DFT results

| compound | symmetry | case | functional | remark | result | experimental value |
|---|---|---|---|---|---|---|
| LiAg2CrF6 | P21/c | - | PBE+U | - | lattice constant a 5.617 Å; lattice constant b 5.638 Å; lattice constant c 9.721 Å; β of the conventional cell 125.2 ° | - |
| Pt2Pd4GeSi2 | #38 | +1.6% uniaxial deformation along [001] | SevenNet-l3i5 (machine-learned potential) | - | volume 15 Å³/atom | - |
| ordered Mg0.25Zn0.75S | #156 | +2% equibiaxial strain in (0001) | MACE-MPA-0+D3(BJ) (machine-learned potential) | without LO-TO splitting | highest zone-center phonon 359 cm-1 | - |
| simple cubic antimony | - | at 1 GPa | PBE | - | volume 29 Å³/atom | Sb (Pm-3m) at ambient pressure: volume 31.55 Å³/atom (diffraction) |
| TiSi | Cmmm | +3% biaxial strain in the (001) plane, other dimensions held | r2SCAN | - | lowest optical phonon at the zone centre (negative if imaginary) 120.6 cm⁻¹ | - |
| B2 AlRh | Pm-3m | - | PBE | - | density 7.976 g/cm³; mean distance to the nearest neighbour 2.599 Å; lattice constant a 3.001 Å; mean distance from the Al site to its 8 nearest neighbours 2.599 Å | density 8.1 g/cm³ (X-ray), a = 2.981 Å (B2) |
| Te2MoO9 | #123 | cell parameters taken from W2MoO9 | PBEsol+U | - | density of states within about 0.4 eV of the Fermi level 0.182 states/eV per atom | - |
| Fe5Ni2 | #12 | - | EAM (force field) | - | bulk modulus 163 GPa | - |